Calculated properties

When Sb$_2$TeS$_2$ (space group Pm, #6) is calculated with r2SCAN+rVV10, the atomic volume is 27.8 Å³ per atom.
We ran r2SCAN on Cs$_2$AuPO$_4$ (space group C2/m, #12) and found that its atomic volume is 25.2 Å³ per atom.
When KAgTa$_2$N$_4$ (space group P$\bar{3}$m1, #164) is calculated with HSE06, the atomic volume is 13.5 Å³ per atom.
We ran HSEsol on CsHgScSe$_3$ (space group Cmcm, #63) and found that its atomic volume is 28.8 Å³ per atom.
We ran r2SCAN on TlYTe4 (space group I4/mcm) and found that its atomic volume is 34.0 Å³ per atom.
When Al$_3$SiP$_2$ON$_7$ (space group Pm, #6) is calculated with r2SCAN, the atomic volume is 10.8 Å³ per atom.
We ran r2SCAN on Pt2Au4Al (space group I4/mmm) and found that its atomic volume is 16.3 Å³ per atom.
We ran r2SCAN on CaLu4Hf3N8 (space group R-3m) and found that its atomic volume is 12.6 Å³ per atom.
When BaCeN$_2$ (space group P6$_3$/mmc, #194) is calculated with r2SCAN, the atomic volume is 18.6 Å³ per atom.
When Rh$_2$Th$_2$O$_7$ (space group Fd$\bar{3}$m, #227) is calculated with HSE06, the atomic volume is 12.8 Å³ per atom.
When CaGeSi$_4$ (space group P$\bar{3}$m1, #164) is calculated with PBEsol, the atomic volume is 20.9 Å³ per atom.
When chromium vanadate (space group Pnc2, #30) is calculated with r2SCAN+U, the atomic volume is 9.8 Å³ per atom. In the lab, CrVO4 (Cmcm) shows a volume of 11.38 Å³/atom (diffraction).
We ran r2SCAN+rVV10 on AgSn$_2$SbTe$_2$Se$_2$ (space group Cmmm, #65) and found that its atomic volume is 27.6 Å³ per atom.
When Sr$_3$RuO$_5$ (space group P4/mbm, #127) is calculated with r2SCAN, the atomic volume is 14.6 Å³ per atom.
We ran HSE06 on perovskite lanthanum yttrium oxide and found that its atomic volume is 15.2 Å³ per atom.
We ran r2SCAN on MoCu$_3$Ga$_3$ (space group R3, #146) and found that its atomic volume is 14.0 Å³ per atom.